First-principles data

N3Sr2Ta (C2/c, monoclinic) / SevenNet-l3i5 (machine-learned potential) / ΔEf: -1.2 eV per atom
AuV (P21/m, monoclinic), (1 0 0) face, 5.5 Å slab / PBEsol+DMFT / largest persistent d-electron local moment in the paramagnet: 0.662 μB / maximum instantaneous local moment of a d shell: 2.065 μB / mass enhancement factor: 1.456
HgTe3Zn2 (I-4m2, tetragonal), (1 0 0) face, 6.6 Å slab / PBEsol / specific surface energy: 0.3 J/m²
InGaAlP3 (Cmc21), (110) surface, 7.7 Å film / r2SCAN+D3(BJ) / electron affinity: 3.6 eV
Ta6W5Mo (Immm), (010) surface, 6.8 Å film / PBEsol / electronic DOS in a window of about ±0.2 eV centered on the Fermi energy: 0.904 states/eV per atom
Ge2Hf2Pd (P4/mbm, tetragonal), (1 0 0) face, 9.8 Å slab / LDA / vacuum work function: 3.9 eV
Sn5Ge7Si4 (P3m1), In substituting for Sn (next to 4 Ge), 1 in 15 / r²SCAN / lattice parameter a: 4.145 angstrom / unit-cell edge length c: 27.55 angstrom / mean dopant–neighbour distance over the 4 closest atoms: 2.590 angstrom / change in average atomic volume: -0.343 %
Al2CaO5Sr (Cm, monoclinic) / HSE06 / mean Ca–neighbor distance (7 nearest neighbors): 2.471 angstrom / mean Sr–neighbor distance (7 nearest neighbors): 2.508 angstrom
Br4Li2Mn (Cmmm, orthorhombic), point defect Cl_Br (5-fold site), site fraction 1/16 / r²SCAN / calculated largest gap near EF: 2.875 eV / calculated gap between the highest occupied and lowest unoccupied levels: 2.875 eV
CaCuScSe3 (P21/m, monoclinic), (0 0 1) face, 16.9 Å slab / HISS / calculated VBM–CBM gap: 1.7 eV
C2Ga2MnTa3 (P3m1, trigonal), point defect Nb_Ta (site 2 of 3), site fraction 1/12 / HSE06 / electronic DOS in a window of about ±0.4 eV centered on the Fermi energy: 0.245 states/eV per atom / spin polarization P close to the Fermi level: 8.28 % / total magnetic moment per cell: 13.51 μB / maximum site-projected spin moment: 3.680 μB
C2Nb2Zr, (100) thin film, about 10 Å thick, orientation given in the ordered crystal's axes, with germanium in place of the outermost carbon / HSE06 / vacuum work function: 4.5 eV
Ag5Na7O16Sb4 (P2, monoclinic) / PBEsol / ΔEf: -1.3 eV per atom
Mg2SeTe (R3m), S substituting for Se, 1 in 16 / HSE06 / calculated largest gap near EF: 2.586 eV / calculated gap between the highest occupied and lowest unoccupied levels: 2.586 eV
ILiNi2O6 (R3, rhombohedral), neutral point defect V_I, 40-atom simulation cell / r²SCAN (remark: doubtful) / maximum site-projected spin moment: 1.694 μB
Ba3Hf2MnO9 (P-3m1), neutral Li interstitial, 30-atom cell, from the pure elements / BLYP (remark: doubtful: it includes the strain energy of another functional's geometry) / formation energy E_f: 1.2 eV
Ag2Au5Pd2 (C2/m, monoclinic) / PBEsol / V/N: 16 A^3/atom
InSnZr (Cmcm, orthorhombic), neutral point defect V_Zr, 36 atoms per supercell, pure elements as reference / HSE06 (remark: doubtful: it includes the strain energy of another functional's geometry) / formation energy E_f: 2.1 eV
OSc2 (P-3m1, trigonal), (11-20) face, 6.4 Å slab / HSE06 / vacuum work function: 3.2 eV
Pt5Ta (Cmmm, orthorhombic) / r2SCAN-L (remark: doubtful: it includes the strain energy of another functional's geometry) / ΔEf: -0.5 eV per atom
Mo5Nb6Rh (C2/m, monoclinic), neutral point defect V_Nb (next to 6 Mo and 2 Rh), 24-atom simulation cell / HSEsol / electronic DOS in a window of about ±0.4 eV centered on the Fermi energy: 0.629 states/eV per atom
Ca3In3Sn2 (Cmcm) / PET-OMat-S (machine-learned potential) / ΔEf: -0.5 eV per atom
Al2LaNiRh (P4/nmm, tetragonal), (1 0 0) face, 4.3 Å slab / r²SCAN / specific surface energy: 1.2 J/m²
CdPb2Se2Te (P-3m1, trigonal) / r²SCAN (remark: doubtful) / average electron effective mass: 0.22 mₑ
ordered ScSe0.75S0.25 (Cmmm, orthorhombic), neutral point defect V_Se (site 2 of 2), 32-atom simulation cell / LDA / electronic DOS in a window of about ±0.4 eV centered on the Fermi energy: 0.590 states/eV per atom
Cu4Ga3SnSr2 (P-4m2, tetragonal) / BEEF-vdW / electronic DOS in a window of about ±0.4 eV centered on the Fermi energy: 0.453 states/eV per atom
stannite-type Cu2SiTe4Zn, point defect Sn_Zn, site fraction 1/4 / r2SCAN0 (remark: doubtful) / total magnetic moment per cell: 0.250 μB / maximum site-projected spin moment: 0.040 μB
RbSbTe2 (R-3m, rhombohedral), point defect As_Te, site fraction 1/14 / PBEsol / calculated largest gap near EF: 0.694 eV / calculated gap between the highest occupied and lowest unoccupied levels: 0.000 eV
SeZn (Pmmn, orthorhombic) / r²SCAN / V/N: 25 A^3/atom [expt.: SeZn (F-43m): volume 22.76 Å³/atom (diffraction)]
CeN (Fm-3m, cubic), point defect P_N, doped with 6.25% phosphorus / PBEsol / electronic DOS in a window of about ±0.4 eV centered on the Fermi energy: 1.657 states/eV per atom
FeAuZn (P4/nmm), (100) surface, 11.8 Å film / r²SCAN / average nearest-neighbor distance: 2.536 angstrom / geometric slab thickness excluding atomic radii: 10.71 angstrom / minimum atomic pair distance r_min: 2.378 angstrom
Ag3LiSc4Se8 (I-4, tetragonal) / HSE06 / mixing energy relative to ScAgSe2 and ScLiSe2 in the P-421m structure: -0.208 meV per atom